First-principles data

## InGaAl8As4P6 [Pm], -0.75% biaxial strain in the (001) plane
DFT-PBEsol results
remark: doubtful
effective mass of electrons: 0.34 m_e

## Ru<sub>4</sub>AuGa<sub>5</sub> [P4/mmm, no. 123]
DFT-r2SCAN results
calculated E<sub>g</sub>: 0.00 eV

## NiAg [Pmma], spins ferromagnetic
DFT-HSE06 results
DOS within ~0.4 eV of E<sub>F</sub>: 0.266 states/eV per atom
spin polarization near E<sub>F</sub>: -20.16 %
highest spin moment of any atom: 0.953 Bohr magnetons

## CrRhNi<sub>2</sub> [F222, no. 22], (001) plane strained biaxially by +2.4%
PBEsol+DMFT results
largest lasting magnetic moment of any d shell in the paramagnetic regime: 1.964 Bohr magnetons
maximum instantaneous local moment of a d shell: 2.821 Bohr magnetons
quasiparticle mass enhancement: 2.685

## Zr2Co3Ni [R-3m]
DFT-r2SCAN results
volume per atom: 13.4 Å³ per atom

## Ti5C4 [I4/m]
DFT-PBEsol results
calculated E<sub>g</sub>: 0.00 eV

## LiLuNiGe [F-43m, no. 216]
MS1 results
directionally averaged hole effective mass (harmonic mean): 0.282 m_e

## In<sub>6</sub>NP<sub>4</sub>As [P3m1, no. 156]
GFN1-xTB (tight binding) results
volume per atom: 25.2 Å³ per atom

## Mn3AuN [P-4m2], +3% biaxial strain in (110), no Poisson relaxation
DFT-r2SCAN results
power reflection coefficient at 589 nm: 48.13 %
RI at 589 nm: 2.383
k at 589 nm: 2.633
RI at 193 nm: 1.594
k at 193 nm: 1.901

## MnRhCoGe [F-43m], +2% uniaxial strain along [111]
DFT-HSE06 results
magnetic moment: 1.30 Bohr magnetons per atom
observed: MnRhCoGe (LiMgPdSn-type (Y-type) cubic Heusler, F-43m): saturation moment per atom 1.225 μB (5 K, vibrating sample magnetometry up to 50 kOe)

## Ga4TeSeS2, nanosheet, uniaxially strained by +1.5% along a shortest lattice vector
DFT-PBEsol results
remark: doubtful
ionization potential: 5.75 eV

## PbSnZnSe<sub>3</sub> [I4mm, no. 107], at p = 2 GPa
r²SCAN+rVV10 results
calculated E<sub>g</sub>: 0.00 eV